DFT results

Crystal; Symmetry; System; measured; Theory; Remark; Result
ZrTiPSe2; P2/m; -; -; HSE06+D3(BJ); -; theoretical band gap 0.00 eV
MgZr₂Rh; #99; [110] axis strained uniaxially by +0.5%; -; PET-OMAD-S (machine-learned potential); without LO-TO splitting; highest zone-center phonon frequency 300 cm-1
tetragonal PbTiO3; P4mm; +3% biaxial strain in the (110) plane; -; r²SCANh; -; theoretical band gap 2.88 eV
Fr2AgSbBr2Cl4; I4/mmm; -; -; r²SCAN+D4; -; mean electron effective mass 0.34 m_e
La₂ScSbTe₆; #8; -; -; rVV10; -; hole mass (harmonic mean over directions) 0.704 m_e
Ba₂HFCl₂; #115; -; -; HSE12; -; mean electron effective mass 0.55 m_e
löllingite (FeAs₂); -; 2 GPa; FeAs2 (Pnnm) at ambient pressure: volume 15.24 Å³/atom (diffraction); TM; -; volume 14.4 Å³/atom
MnAl₅; #38; -; -; AM05; -; volume 14.1 Å³/atom
BaCa₂SrNb₂O₉; #164; -; -; r2SCAN; -; formation energy -3.08 eV/atom
CaMg₂Pt₃; #123; -; -; r2SCAN; -; density of states within about 0.2 eV of the Fermi level 0.291 states/eV per atom
ordered MgSe₀.₇₅Te₀.₂₅; #8; -; -; PET-MAD-S 1.6 (machine-learned potential); -; volume 28.1 Å³/atom
Ba4CaSe5; I4/mmm; -; -; PET-OMat-S+D3(BJ) (machine-learned potential); -; lowest optical phonon at the zone centre (negative if imaginary) 32.57 cm⁻¹
CsNaPH; #156; -; -; PBEsol; -; volume 26.3 Å³/atom
HfIrCu₂; #123; using the HfIrRh₂ cell parameters; -; r2SCAN; -; "density of states within about 0.2 eV of the Fermi level 0.676 states/eV per atom; mean Fermi velocity 3.746 10⁵ m/s; Drude plasma energy (mean over directions) 4.745 eV; Drude plasma energy (in the basal plane) 5.287 eV; Drude plasma energy (along c) 3.409 eV; resistivity times mean free path, ρλ (mean over directions) 10.31 10⁻¹⁶ Ω m²"
TiTaB₂; #38; -; -; rev-vdW-DF2; -; "density of states within about 0.2 eV of the Fermi level 0.385 states/eV per atom; mean Fermi velocity 4.602 10⁵ m/s"
SnTaNbO6; Cm; -; -; SevenNet-0 (machine-learned potential); -; volume 15.4 Å³/atom
LaCu₂Au; #123; using the LaPd₂Au cell parameters; -; r²SCAN+D3(BJ)-ATM+SOC; -; "density of states within about 0.2 eV of the Fermi level 0.603 states/eV per atom; mean Fermi velocity 4.630 10⁵ m/s"
Hf₂VS₂Se₄; #156; using the Hf₂ZrS₂Se₄ cell parameters; -; PBEsol+SOC; -; theoretical band gap 0.00 eV
ordered Mg₀.₂₅Zn₀.₅Cd₀.₂₅S₀.₅Se₀.₅; #6; -; -; PBEsol; -; formation energy -0.83 eV/atom
ordered Mg₀.₅Cd₀.₂₅Hg₀.₂₅Te; #156; under biaxial strain of -1% in the (0001) plane; -; DD-r²SCANH; -; theoretical smallest direct gap 1.518 eV
ZnAlAsS; #160; under biaxial strain of +3% in the (101̄0) plane; -; PBEsol; -; "energy relative to the unstrained cell 15.81 meV/atom; mean in-plane stress, positive in tension 3.895 GPa"
LiLaSn₂O₆; #146; -; -; PBEsol; -; "hole mass (harmonic mean over directions) 1.998 m_e; shear modulus (Hill average) 63.98 GPa; Young's modulus (Hill average) 165.5 GPa; elastic constant C11 227.1 GPa; elastic constant C12 96.42 GPa"
ordered CdSe₀.₆Te₀.₄; #160; -; -; MACE-MPA-0 (machine-learned potential); without LO-TO splitting; highest zone-center phonon frequency 179 cm-1
ZrPt2S2Se4; P3m1; -; -; r²SCAN+D3(BJ); -; "lattice constant a 3.688 Å; lattice constant c 16.51 Å; density 7.357 g/cm³; mean distance to the nearest neighbour 2.518 Å; shortest distance from S to its first shell of neighbours 2.429 Å; longest distance from S to its first shell of neighbours 2.560 Å"